crystal & space group & system & functional & remark & result & lab value \\
\hline
Y₂Ir₃Ga & R3̄m, rhombohedral & neutral V_Y center, relative to the pure elements, supercell of 24 atoms & r²SCAN & - & formation energy 2.8 eV & - \\
Mg₄PtPdGe₂ & P6̄m2, hexagonal & (112̄0)-oriented surface, film 8.8 angstroms in thickness & optB88-vdW & doubtful: it includes the strain energy of another functional's geometry & surface energy per unit area 0.8 J/m2 & - \\
WSTe & F4̄3m, cubic & Br_S center, 1 in every 16 substituted & HSE & doubtful: the cells may differ in a second way, such as a distortion that only some of them made, so their differences needn't come from the stated change & substitutional energy 0.6 eV & - \\
Ti₆Ga₂P & P6̄2m, hexagonal & Ge_Ga center, 1 in every 6 substituted & vdW-DF3-opt2 & - & substitutional energy -0.9 eV & - \\
SrPd₂Al & P6₃/mmc, hexagonal & neutral V_Al center, 32-atom host supercell & HSE & - & DOS within ~0.4 eV of E_F 0.348 states/eV per atom & - \\
Al₄N₂AsP & Cc, monoclinic & - & HSE & doubtful: it includes the strain energy of another functional's geometry & formation energy from the elements -0.8 eV/atom & - \\
stibnite Sb2S3 & Pnma & Ge substituting for Sb (3-fold site), 1 in 16 & BEEF-vdW & - & total spin moment per cell 0.999 Bohr magnetons; highest spin moment of any atom 0.220 Bohr magnetons & - \\
ZrNb2MoS8 & Imm2 & neutral H interstitial, 24-atom cell & rVV10 & - & largest displacement of a host atom 0.056 Å & - \\
Mg₂MnBr₆ & P3̄1m, trigonal & - & SCAN+rVV10 & - & highest spin moment of any atom 4.505 Bohr magnetons & - \\
cubic chromium mononitride & - & Ir_Cr center, 1 in every 16 substituted & DFT-LDA & not the ground state & DOS within ~0.4 eV of E_F 1.053 states/eV per atom; spin polarisation of the electronic states near the Fermi level 49.47 % & - \\
scheelite-type calcium molybdate & I4₁/a, tetragonal & Ta_Mo center, 1 in every 8 substituted & r2SCANh & doubtful: the run may have ended in a false, metastable or unconverged electronic or spin state & calculated largest energy gap near the Fermi level 3.937 eV; calculated HOMO-LUMO gap 0.000 eV; highest spin moment of any atom 0.154 Bohr magnetons & undoped CaMoO4 (I41/a): band gap = 3.87 eV (powder, optical band gap) \\
In₆GaPAs₆ & Cm, monoclinic & Sn_As center (site 2 of 6), 1 in every 18 substituted & MS-B86bl & doubtful: the moment doesn't fit the electron count, so bands are partly filled on this k-mesh & total spin moment per cell 0.614 Bohr magnetons; highest spin moment of any atom 0.089 Bohr magnetons & - \\
LaPd₄Se₂ & P4₂/mnm, tetragonal & S_Se center, 1 in every 8 substituted & GGA-PBEsol & - & DOS within ~0.4 eV of E_F 0.490 states/eV per atom & - \\
MgHf₄S₈ & C2/m, monoclinic & neutral Mg_Hf center (site 1 of 2), 26-atom host supercell & r²SCAN & - & DOS within ~0.4 eV of E_F 0.278 states/eV per atom & - \\
chalcopyrite copper aluminum sulfide & I4̄2d, tetragonal & Hg_Cu center, 6.25% Hg doping & DFT-LDA & doubtful: the moment doesn't fit the electron count, so bands are partly filled on this k-mesh & calculated largest energy gap near the Fermi level 1.112 eV; calculated HOMO-LUMO gap 0.000 eV & undoped CuAlS2 (chalcopyrite, I-42d): band gap = 3.5 eV (direct) \\
Pt₂Ni₅ & I4/mmm, tetragonal & - & PBEsol+DMFT & - & highest long-lived on-site d-electron moment in the paramagnetic (PM) phase 0.397 Bohr magnetons; instantaneous d-shell moment (maximum over sites) 1.054 Bohr magnetons; quasiparticle mass enhancement factor m*/m_b 2.167 & - \\